{"compound": "BiInMg14", "space_group": "P4/mmm", "system": "neutral antisite In on the Mg sublattice (In_Mg) (site 3 of 5), supercell size: 32 atoms", "method": "DFT (PBEsol)", "DOS within ~0.4 eV of EF [states/eV per atom]": 0.417}
{"compound": "Y2Ni2Ga", "space_group": "Immm", "system": "(100) surface, 6.2 Å film", "method": "HSE06 hybrid DFT", "work function [eV]": 3.4}
{"compound": "Rb2AsOF5(100) slab", "space_group": "I4mm", "system": "t_film = 11.8 Å", "method": "r2SCAN meta-GGA", "surface energy per unit area [J m⁻²]": 0.2}
{"compound": "FeMnGe", "space_group": "Cmcm", "method": "DFT (PBEsol)", "total magnetic moment per atom [μ_B/atom]": 0.9}
{"compound": "ErH3O3", "space_group": "P6_3/m", "method": "DFT (PBEsol)", "remark": "not the ground state", "atomic volume [A^3/atom]": 8, "experimental value": "volume = 8.50 Å³/atom (diffraction)"}
{"compound": "hexagonal β-CuCNS", "system": "Pb dopant on a Cu site (Pb_Cu), on 1 of 8 sublattice sites", "method": "r2SCAN+rVV10", "total magnetic moment per cell [Bohr magnetons]": 1, "max. atomic spin moment ms [Bohr magnetons]": 0.171}
{"compound": "Zn12Y", "space_group": "C2/m", "system": "Au dopant on a Zn site (Au_Zn) (site 3 of 3), on 1 of 24 sublattice sites", "method": "r2SCAN meta-GGA", "lattice constant a [Å]": 10.16, "b [Å]": 8.822, "c-axis lattice parameter [Å]": 5.117, "average distance from the impurity site to the 10 nearest atoms [Å]": 2.730, "atomic volume change ΔΩ/Ω0 [%]": 1.034}
{"compound": "AuPt6Cr", "space_group": "P4/mmm", "system": "Zn dopant on a Pt site (Zn_Pt) (next to 4 Au and 8 Pt), on 1 of 24 sublattice sites", "method": "r2SCAN meta-GGA", "DOS within ~0.4 eV of EF [states/eV per atom]": 0.972, "spin polarization near EF [%]": 26.49, "total magnetic moment per cell [Bohr magnetons]": 10.52, "max. atomic spin moment ms [Bohr magnetons]": 2.929}
{"compound": "HfPd5CoGe4", "space_group": "Amm2", "method": "rMS-RPBEl", "remark": "doubtful: it includes the strain energy of another functional's geometry", "enthalpy of formation [eV per atom]": -0.6}
{"compound": "In4Au3", "space_group": "C2/m", "system": "neutral vacancy on the In sublattice (V_In) (6-fold site), Au-rich limit, 28-atom supercell", "method": "r2SCAN meta-GGA", "E_form [eV]": 1.1}
{"compound": "In3P2As(100) slab", "space_group": "Pmn2_1", "system": "t_film = 4.2 Å", "method": "HSE06 hybrid DFT", "surface energy per unit area [J m⁻²]": 0.5}
{"compound": "manganese disulfide (MnS2)", "space_group": "Pm", "system": "neutral vacancy on the S sublattice (V_S) (site 2 of 4), supercell size: 24 atoms", "method": "rVV10", "remark": "doubtful: the cells may differ in a second way, such as a distortion that only some of them made, so their differences needn't come from the stated change", "average outward movement of the atoms coordinating the defect site [Å]": 0.381, "maximum atomic displacement in the host lattice [Å]": 0.455}
{"compound": "Al3V5", "space_group": "I4/mmm", "method": "r2SCAN+D3(BJ)-ATM", "enthalpy of formation [eV per atom]": -0.2}
{"compound": "TiCaN2", "space_group": "Pmmn", "method": "r2SCAN meta-GGA", "atomic volume [A^3/atom]": 13, "experimental value": "volume = 13.41 Å³/atom (293 K, diffraction)"}
{"compound": "Fe3MnB4", "space_group": "Pmm2", "system": "Ru dopant on a Fe site (Ru_Fe) (site 3 of 3), on 1 of 12 sublattice sites", "method": "DFT (PBEsol)", "DOS within ~0.4 eV of EF [states/eV per atom]": 0.680, "spin polarization near EF [%]": -35.07, "total magnetic moment per cell [Bohr magnetons]": 20.43, "max. atomic spin moment ms [Bohr magnetons]": 1.686}
{"compound": "ytterbium(II) bromide (YbBr2)", "space_group": "Pnnm", "system": "(010) slab, t_film = 10.1 Å", "method": "HSE06 hybrid DFT", "remark": "4f levels left out", "calculated band-gap energy [eV]": 5.6}
{"compound": "AgIrLa2", "space_group": "R-3m", "method": "DFT (PBEsol)", "elastic modulus C33 [GPa]": 63.71, "elastic modulus C44 [GPa]": 29.46, "Poisson's ratio (Voigt–Reuss–Hill average)": 0.332, "longitudinal wave velocity of the polycrystalline aggregate [km s⁻¹]": 3.110, "aggregate shear-wave velocity VS [km s⁻¹]": 1.561, "Debye temperature from elastic constants [K]": 172.3}
{"compound": "SnGa2Y3Ge", "space_group": "Cm", "method": "HSEsol", "DOS within ~0.4 eV of EF [states/eV per atom]": 0.438, "maximum phonon frequency at Γ (simulation cell) [1/cm]": 259.8}
{"compound": "Ga2NbTa2(100) slab", "space_group": "P4/mbm", "system": "t_film = 3.4 Å", "method": "WC", "remark": "doubtful: it includes the strain energy of another functional's geometry", "surface energy per unit area [J m⁻²]": 2.7}
{"compound": "SnAlTi4C2", "space_group": "P-6m2", "system": "neutral antisite Ti on the Sn sublattice (Ti_Sn), pure-element reservoirs, 32-atom supercell", "method": "AM05", "remark": "doubtful: it includes the strain energy of another functional's geometry", "E_form [eV]": 1.4}
{"compound": "CuScCaSe3", "space_group": "P2_1/m", "method": "DFT (PBEsol)", "Debye temperature from elastic constants [K]": 287.6}
{"compound": "PtCoFe14", "space_group": "Pm-3m", "system": "neutral antisite Pt on the Fe sublattice (Pt_Fe) (site 3 of 3), supercell size: 32 atoms", "method": "DFT (PBEsol)", "DOS within ~0.4 eV of EF [states/eV per atom]": 0.854, "spin polarization near EF [%]": 0.19, "total magnetic moment per cell [Bohr magnetons]": 71.89, "max. atomic spin moment ms [Bohr magnetons]": 2.616}
{"compound": "AgC4NH3I", "space_group": "P-1", "system": "Al dopant on a C site (Al_C) (site 3 of 4), on 1 of 16 sublattice sites", "method": "rVV10", "substitution energy [eV]": 1.6}
{"compound": "Ir5Ca2B4", "space_group": "Fmmm", "system": "Au dopant on an Ir site (Au_Ir) (site 3 of 3), on 1 of 15 sublattice sites", "method": "DFT (PBEsol)", "substitution energy [eV]": 1.5}